{"compound": "TaPd6Ni2", "space_group": "C2/m", "method": "DFT (r2SCAN)", "formation energy [eV per atom]": -0.21}
{"compound": "simple cubic Sb", "experiment": "volume 31.55 Å³/atom (diffraction)", "method": "DFT (PBEsol)", "volume [Å³ per atom]": 28.9}
{"compound": "Pb7S5Se2", "space_group": "C2/m, no. 12", "method": "hybrid DFT (HSE06)", "calculated band gap [eV]": 0.82}
{"compound": "MoSiGe", "space_group": "P3212", "system": "+0.75% biaxial strain in the (11-20) plane", "method": "DFT (PBEsol)", "volume [Å³ per atom]": 14.2}
{"compound": "Al4PAsBiSb", "space_group": "Pm, no. 6", "method": "PET-MAD-S 1.6 (machine-learned potential)", "formation energy [eV per atom]": -0.31}
{"compound": "KGdRu2O6", "space_group": "P4/mmm", "method": "LAK", "remark": "doubtful: the cells may be in different spin or electronic states, so their differences needn't come from the stated change", "magnetic moment [μB per atom]": 1.10}
{"compound": "InBa2O3F", "space_group": "P4/nmm, no. 129", "method": "SevenNet-l3i5 (machine-learned potential)", "formation energy [eV per atom]": -2.53}
{"compound": "Fe2Nb2Sc2SiGe3", "space_group": "Cm, no. 8", "system": "(100) biaxial strain, ε∥ = +1.5%, ε⊥ = 0", "method": "SG4", "calculated band gap [eV]": 0.00}
{"compound": "tin sulfide SnS2", "space_group": "Fd-3m, no. 227", "system": "P = 3 GPa", "method": "GLLB-SC", "electron effective mass [electron masses]": 0.41}
{"compound": "Ga3Al2PSb4", "space_group": "R3m", "system": "-3.6% uniaxial strain along [11-20]", "method": "DFT (r2SCAN)", "density of states within about 0.2 eV of the Fermi level [states/eV per atom]": 0.016, "energy relative to the unstrained cell [meV/atom]": 10.41, "uniaxial stress, positive in tension [GPa]": -3.471}
{"compound": "francium potassium sodium antimonide FrKNaSb", "space_group": "P-3m1, no. 164", "system": "lattice parameters set to FrRbNaSb values", "method": "hybrid DFT (HSE06)", "elastic constant C33 [GPa]": 2.93, "elastic constant C44 [GPa]": 5.82, "Poisson's ratio (Hill average)": 0.176, "longitudinal speed of sound in a polycrystal [km/s]": 1.828, "transverse speed of sound in a polycrystal [km/s]": 1.146, "elastic Debye temperature [K]": 104.9}
{"compound": "rubidium silver fluoride RbAg3F6", "space_group": "Cmmm, no. 65", "method": "DFT (PBEsol)", "density of states within about 0.2 eV of the Fermi level [states/eV per atom]": 0.416}
{"compound": "CsVCl3", "space_group": "P63/mmc", "system": "+1.5% biaxial strain in the (0001) plane", "experiment": "unstrained CsVCl3 (P63/mmc): volume 27.28 Å³/atom (diffraction)", "method": "DFT (r2SCAN)", "remark": "doubtful: the run may have ended in a false, metastable or unconverged electronic or spin state", "volume [Å³ per atom]": 27.6}
{"compound": "Na6H2ClF3", "space_group": "Cm, no. 8", "method": "DFT (r2SCAN)", "calculated band gap [eV]": 4.16}
{"compound": "intermetallic Ta3PdAu2", "space_group": "P4/mmm, no. 123", "system": "lattice parameters set to Ta3PdPt2 values", "method": "hybrid DFT (HSE06)", "density of states within about 0.2 eV of the Fermi level [states/eV per atom]": 0.473}
{"compound": "MgLa2MoO6", "space_group": "R-3", "method": "r²SCAN+SOC", "magnetic moment [μB per atom]": 0.20}